{"formula": "alpha-SnO", "sg": "P4/nmm", "xc": "r2SCAN+rVV10", "remark": "doubtful: it includes the strain energy of another functional's geometry", "formation energy per atom [eV atom⁻¹]": -1.4, "measured": "formation enthalpy = -280.71 kJ/mol (tetragonal, 298 K)"}
{"formula": "cubic perovskite CsPbBr3", "xc": "LDA", "volume [A^3/atom]": 39, "measured": "volume = 40.45 Å³/atom (diffraction)"}
{"formula": "NbZr2O6", "sg": "P-3m1", "xc": "PET-OMat-S (machine-learned potential)", "volume [A^3/atom]": 11}
{"formula": "WS2 (tungsten sulfide)", "case": "2D sheet, biaxial in-plane strain ε = +1%", "xc": "HSE", "calculated energy gap [eV]": 2.1}